Computed values

compound & symmetry & system & theory & result & experiment \\
\hline
Hf3GeN2 & P63/mmc & - & r²SCAN & magnetic moment per atom 0.00 μ_B/atom & - \\
Fe4Ni & R-3m & - & r²SCAN & heat of formation -0.04 eV/atom & - \\
spinel Sc2ZnO4 & - & - & ensemble Monte Carlo (on r2SCAN's valleys corrected by HSE06) & (v_peak − v_d(2E_peak))/v_peak for electrons 33 %; peak electron drift velocity 1.72 10⁷ cm/s; field strength at which the electron drift velocity rises to 90% of its maximum 450 kV/cm; MC-simulated electron mobility μ_n along the applied field 180 cm²/Vs; field E_peak of maximum electron drift velocity 650 kV/cm; average carrier energy for electrons under a 300 kV/cm applied field 0.079 eV & - \\
Sc4Zn & C2/m & wavelength: 633, thickness: 10 & GGA-PBEsol & colour coordinate b* 2; C*_ab 2; solar absorption efficiency of a flat surface 42 %; visible light transmittance of a film 10 nm thick 26 %; hyperbolic bandwidth 0.00 eV; polarised reflectance contrast ΔR at 633 nm 6 points & - \\
SnLi2Se3 & Cc & - & r²SCAN & energy relative to competing phases -14 meV atom⁻¹; cohesive energy (E_coh) 3.29 eV/atom & - \\
Os4Sc3Pa(211) surface & Im-3m & - & r²SCAN & surface energy σ 2.19 J/m2 & - \\
In2Bi4S9 & P-3c1 & - & phonons at Γ and the response to a field (r2SCAN+rVV10) & relative permittivity ε_r (static, AMSET input) 37.1; effective phonon energy for polar optical scattering 32 meV & - \\
chalcopyrite ZnGeAs2 & I-42d & - & G0W0 with spin-orbit coupling & calculated E_gap 1.05 eV & band gap = 1.15 eV (chalcopyrite, 300 K) \\
ordered Sc0.5In0.5N & Pmc21 & - & r²SCAN & shear modulus G 48 GPa; elastic modulus 129 GPa & - \\
ordered Mg0.25Cd0.75Te & Amm2 & - & r2SCAN+rVV10 & shear modulus G 13 GPa; elastic modulus 36 GPa & - \\
Zr3NbO & Pm-3m & - & r²SCAN & first-step mass uptake from ice 1.2 % & - \\
NbDyO4 & I41/a & - & HSE & average volume per atom 12.3 Å^3/atom & - \\
Ga4HgAs4Se & R3m & - & derived from AMSET without the carriers' screening of phonons (r2SCAN's bands fitted to HSE06's, with spin-orbit coupling), and from the phonons' Boltzmann equation (r2SCAN+rVV10) & dimensionless figure of merit at 600 K, optimised over electron concentration, with the phonon thermal conductivity scaled from 300 K 0.223 & - \\
Pb3NaO6 & R3 & - & r2SCAN, with independent particles & imaginary part of the film's refractive index at 248 nm 0.92; thin-film refractive index (n) at λ = 248 nm 1.96 & - \\
Zr2Fe2Ca3SiO12 & I41/acd & - & r2SCAN+U & density 4.19 g/cm^3; energy relative to competing phases -9 meV atom⁻¹ & - \\
rock-salt HfC & Fm-3m & - & r2SCAN, from the Fermi surface & ⟨ħω_p⟩ 3.74 eV & - \\
MnCu2Te3(10-1) surface & P21/m & - & r²SCAN & surface energy σ 0.06 J/m2 & - \\
Pd2InO4 & I41/a & - & r²SCAN & density 8.19 g/cm^3; energy relative to competing phases 32 meV atom⁻¹; cohesive energy (E_coh) 4.15 eV/atom; electronic density of states at the Fermi level N(E_F) 0.19 per eV per atom & - \\
brownmillerite AlFeCa2O5 & - & - & r2SCAN+U & max. atomic moment 3.88 μ_B; magnetization 0.00 T; lowest energy among non-FM spin configurations, referenced to FM -222 meV per magnetic atom & - \\
zircon VScO4 & - & - & r2SCAN+rVV10 & B_0 169 GPa & bulk modulus = 178 GPa (zircon, 300 K, high-pressure powder XRD) \\
Bi8Te3 & R-3m & temperature: 300 & Boltzmann equation in PET-MAD, on a structure that the potential relaxed and DFT didn't & average fractional linewidth Γ/ω at T = 300 K from the phonon BTE with an ML potential 2.33 %; coherence fraction κ_C/κ_L at 300 K (MLIP, BTE) 10.05 %; relative contribution of four-phonon processes to the scattering of heat-carrying modes at 300 K, from the Boltzmann transport equation with a machine-learned potential 23.2 %; MFP below which phonons contribute 50% of κ_lat at 300 K (ML potential, BTE) 13.7 nm & - \\
SiSe & Pmna & - & HSE06 with spin-orbit coupling where it matters, over all directions & electron effective mass m* 0.40 m₀ & - \\
Ti3P-type Ta3Si & - & - & r²SCAN & E_p,mid/E_p,max of the three principal plasma energies 0.89; solar absorption efficiency of a flat surface 42 %; visible light transmittance of a film 10 nm thick 19.8 %; plasmonic FOM (−Re ε/Im ε) at 555 nm 0.00; 555 nm reflectivity 54 %; polarised reflectance contrast ΔR at 555 nm 1 points & - \\
Ti3GeC2 & P63/mmc & - & linear response in r2SCAN & electron-phonon coupling constant λ 0.28 & - \\